Calculated properties

PBEsol gives orthorhombic PtNiSi2 (Pmn2_1, no. 31) a volume of 13.4 Å³ per atom. PBE+D3(BJ) predicts that monoclinic ordered In0.75Ga0.25Te0.5Se0.5 (Cm, no. 8) has a lattice constant a of 17.03 Å, a lattice constant b of 4.109 Å, a lattice constant c of 7.088 Å, a density of 5.565 g/cm³, a mean distance to the nearest neighbour of 2.655 Å and a β of the conventional cell of 95.48 °. LDA+U predicts that Cl_O (site 3 of 5) in monoclinic titania (TiO2) (C2, no. 5) (substituted fraction x = 1/16) has a net spin moment of the cell of 1 μB and a largest spin moment on one atom of 0.471 μB. LDA predicts that monoclinic ordered Mg0.25Cd0.75S0.375Se0.625 (Cm, no. 8) has a mean electron effective mass of 0.11 electron masses. PBE gives Ba_Y in rhombohedral LaYAl2O6 (R32, no. 155) (substituted fraction x = 1/4) a lattice constant a of 5.393 Å, a lattice constant c of 13.09 Å, a mean distance from the doped site to its 3 nearest neighbours of 2.588 Å and a change in volume per atom of 1.863 %. Measurements on In2Te3 (F-43m) find a formation enthalpy of -47 kcal/mol, or -0.408 eV/atom (298 K). PET-OMAD-S (machine-learned potential) predicts that Bi2Te3-type In2Te3 (R-3m) has a formation energy of -0.25 eV per atom. PBEsol gives trigonal NiCdSn2 (P-3m1, no. 164) a lowest optical phonon at the zone centre (negative if imaginary) of 91.80 cm⁻¹. PBE gives baddeleyite-type TaNO(001) surface (7.6 Å thick film) an electron affinity of 4.99 eV. PBEsol gives orthorhombic TiVO4(010) surface (Cmmm, no. 65) (13.0 Å thick film) a surface energy of 0.40 J/m². PBE+D3(BJ) gives a 2D form of monoclinic gallium(II) telluride (2-layer-thick film) a cleavage energy of 0.35 J/m². PBE predicts that orthorhombic IrPtAg2 (Pmm2, no. 25) has a volume of 16.2 Å³ per atom. PBEsol predicts that BaTaO3 (Pm-3m) has a density of states within about 0.4 eV of the Fermi level of 0.226 states/eV per atom. r²SCAN+D3(BJ) gives monoclinic ZrPt3Si4 (Pm, no. 6) a density of states within about 0.4 eV of the Fermi level of 0.415 states/eV per atom. r2SCAN gives rhombohedral Hf3ZrCN3(11-20) surface (R3m, no. 160) (4.9 Å thick film) (remark: doubtful: it includes the strain energy of another functional's geometry) a surface energy of 3.27 J/m². PW91 predicts that a 2D form of ZIS (ZnIn2S4) (remark: doubtful) has a work function of 6.57 eV. HSE06@PBE predicts that orthorhombic GaAl2Sb3(100) surface (Imm2, no. 44) (8.7 Å thick film) has a calculated band gap of 1.21 eV. PBEsol gives neutral V_As (next to 1 Al and 3 Ga) in trigonal ordered In0.25Ga0.5Al0.25As (P3m1, no. 156) (32-atom cell, μ_i = μ_i(pure element)) a formation energy of 3.02 eV. SevenNet-0 (machine-learned potential) gives tetragonal Li2ClF (P4/mmm, no. 123) a volume of 13.2 Å³ per atom. r²SCAN+D3(BJ) gives a 2D form of rhombohedral ordered InTe0.5Se0.5 (R3m, no. 160) (1 monolayer) a hole mass (harmonic mean over directions) of 0.239 m_e. LDA predicts that tetragonal ordered Ge0.5Si0.5O2(100) surface (P-42_1m, no. 113) (4.3 Å thick film) has a calculated band gap of 3.03 eV. In the lab, Ni3Fe (Pm-3m) shows a saturation moment per atom of 1.183 μB (magnetic induction). PBEsol gives Ni3Fe (I4/mmm) a net magnetic moment of 1.17 μB per atom. As measured, the (110) surface of ZnS (F-43m) has an ionisation energy of 7.5 eV ((110) face, photoemission). r2SCAN predicts that the (110) surface of zinc-blende ZnS (F-43m) (7.6 Å film) has an ionization potential of 6.33 eV. SevenNet-l3i5 (machine-learned potential) predicts that rhombohedral ordered Ga0.5Al0.5InO3 (R3, no. 146) has a formation energy of -1.95 eV per atom. PBEsol predicts that the (010) facet of orthorhombic hafnium orthosilicate (HfSiO4) (Cmmm, no. 65) (9.8 Å thick film) has a mean distance to the nearest neighbour of 1.860 Å, a distance between the film's outermost nuclei of 8.915 Å and a shortest distance between two atoms of 1.737 Å.